formula; space group; system; theory; atomic volume [Å³/atom]; measured
zinc blende SZn; -; uniaxially strained by -2% along [111]; WC; 19; unstrained SZn (F-43m): volume = 19.09 Å³/atom (diffraction)
BSi6V10; P-31m, #162; -; PBE; 13; -